DFT results

With RPBE, we obtain for NbO$_5$Ta (I4mm) a calculated direct gap E$_g$,dir of 1.386 eV. Calculations on a sheet of Hf2VSe6 (+1% biaxial strain in its plane) with WC yield a density of states within about 0.2 eV of the Fermi energy of 0.555 states/eV per atom, a DOS spin polarization near E$_F$ of 85.15 % and a largest local spin magnetic moment μ$_{spin}$ of 1.222 Bohr magnetons. With HSE06@PBE, we obtain for AlBNAs (P-6m2) (+0.5% biaxial strain in the (0001) plane) a calculated direct gap E$_g$,dir of 1.328 eV. Calculations on 2H-copper scandium oxide (P6$_3$/mmc) with GGA-PBEsol yield a lowest optical-branch frequency at the BZ center (negative for an imaginary mode) of 51.80 1/cm, an average electronic part of the relative permittivity of 6.048, a mean long-wavelength refractive index of 2.459 and an extraordinary minus ordinary refractive index of -0.163. Calculations on A-type neodymium(III) oxide with GGA-PBEsol yield a volume of 14.4 A^3/atom. Experiment gives Nd2O3 (P321) a volume of 15.35 Å³/atom (diffraction). With r²SCAN, we obtain for niobium(V) oxide (Pbam) a unit-cell parameter a of 5.489 Å, a b lattice parameter of 12.37 Å, a c-axis lattice parameter of 3.546 Å, a ρ of 3.667 g/cm^3, a mean distance to the closest neighbouring atom of 1.847 Å and a shortest Nb–neighbor distance in the first coordination shell of 1.793 Å. In experiments on Nb2O5 (phase not stated), the density is 4.55 g/cm³. Calculations on FeMn$_3$NiPd$_3$ (Imm2) (-3% uniaxial strain parallel to [100]) with GGA-PBEsol (remark: not the ground state) yield a unit-cell parameter a of 3.807 Å, a b lattice parameter of 3.926 Å, a c-axis lattice parameter of 14.27 Å, a ρ of 9.319 g/cm^3, a mean distance to the closest neighbouring atom of 2.584 Å and a shortest Mn–neighbor distance in the first coordination shell of 2.554 Å. With HSE06@PBE, we obtain for GaSTeTl (Pm) a calculated energy gap of 0.75 eV. With r²SCAN, we obtain for Pt$_2$Si$_3$Zr (Pmc2$_1$) a formation energy of -0.69 eV atom⁻¹. With MACE-MPA-0 (machine-learned potential), we obtain for Cu$_2$NiO$_4$ (Imma) (ε$_{biax}$ = -0.5% in the (001) plane) (remark: doubtful: it relaxed to a cell whose proportions differ from the given one's by over 8%) a volume of 10.1 A^3/atom. Calculations on Hf2ZrNbSi4 (Pmmm) (at 12 GPa) with GGA-PBE yield a density of states within about 0.2 eV of the Fermi energy of 0.473 states/eV per atom. Calculations on Al$_2$CuNi (P4/mmm) (ε$_{biax}$ = -3% in the (110) plane) with MACE-MPA-0 (machine-learned potential) yield an energy difference ΔE with respect to the unstrained lattice of 21.34 meV atom⁻¹ and an average of the two in-plane principal stresses (tension taken as positive) of -9.772 GPa.